{"compound": "TlI (thallium monoiodide)", "space_group": "F4̄3m", "method": "LDA", "calculated direct band gap [eV]": 2.408, "experiment": "TlI (Cmcm): band gap 2.79 eV"}
{"compound": "ordered Mg₀.₂₅Zn₀.₇₅O", "space_group": "P3m1", "system": "biaxially strained by +2% in the (0001) plane, cell otherwise fixed", "method": "r²SCAN", "calculated direct band gap [eV]": 1.616, "experiment": "Mg0.25Zn0.75O (alloy, P63mc): band gap 3.83 eV (film, optical absorption)"}
{"compound": "BaSrTi2O6", "space_group": "Fm-3m", "method": "GGA-PBEsol", "calculated direct band gap [eV]": 1.856, "experiment": "BaSrTi2O6 (alloy, Pm-3m): smallest direct gap 3.96 eV (film, optical transmittance)"}
{"compound": "AlH3", "space_group": "R-3c", "method": "revPBE", "calculated direct band gap [eV]": 2.143, "experiment": "optical gap 3.72 eV (powder, UV-vis diffuse reflectance absorption edge)"}
{"compound": "Ge3Sn3N8", "space_group": "P-6", "system": "at 10 GPa", "method": "HSEsol", "calculated direct band gap [eV]": 2.126}
{"compound": "ordered MoSe₀.₅Te₁.₅", "space_group": "P3m1", "system": "-2% [0001] uniaxial strain", "method": "GW (G0W0 from PBE)", "calculated direct band gap [eV]": 0.993}
{"compound": "ordered Cd₀.₂Mg₀.₈S₀.₆Se₀.₄", "space_group": "R3m", "method": "HSE06", "calculated direct band gap [eV]": 3.273}
{"compound": "TlSe-type TlInTe2", "space_group": "I4/mcm", "system": "+2% biaxial strain in the (110) plane", "method": "GGA-PBE", "remark": "doubtful: the gap is so narrow that the bands may be crossed or inverted", "calculated direct band gap [eV]": 0.456}
{"compound": "ordered MoS₁.₅Se₀.₅", "system": "2D slab", "method": "GLLB-SC", "calculated direct band gap [eV]": 2.380}
{"compound": "rock-salt silver monochloride", "space_group": "Fm3̄m", "system": "+2.4% equibiaxial strain in (111)", "method": "B3LYP", "calculated direct band gap [eV]": 4.801, "experiment": "unstrained AgCl (Fm-3m): smallest direct gap 5.15 eV (single crystal, direct transition at zone centre)"}
{"compound": "Ge5SiN8", "space_group": "Pm", "method": "AM05", "calculated direct band gap [eV]": 2.583}
{"compound": "ordered Ga₀.₇₅Al₀.₂₅N", "space_group": "Amm2", "method": "r²SCAN", "calculated direct band gap [eV]": 2.656, "experiment": "Ga0.75Al0.25N (alloy, P63mc): band gap 3.95 eV (film, 106 nm, 300 K, spectroscopic ellipsometry)"}
{"compound": "PbGe₄STe₄", "space_group": "R3m", "method": "LDA", "calculated direct band gap [eV]": 0.807}
{"compound": "ordered Pb₃WO₅Br₁.₅Cl₀.₅", "space_group": "Amm2", "system": "+1% [001] uniaxial strain", "method": "HSE06@PBE", "calculated direct band gap [eV]": 3.929}
{"compound": "SnPbSSe", "space_group": "Amm2", "system": "under 4 GPa pressure", "method": "r²SCAN", "calculated direct band gap [eV]": 0.896}
{"compound": "2H-tungsten(IV) selenide", "space_group": "P6₃/mmc", "system": "-0.8% [11̄00] uniaxial strain", "method": "vdW-DF-cx", "calculated direct band gap [eV]": 1.591, "experiment": "unstrained WSe2 (P63/mmc): smallest direct gap 1.62 eV (spectroscopic ellipsometry)"}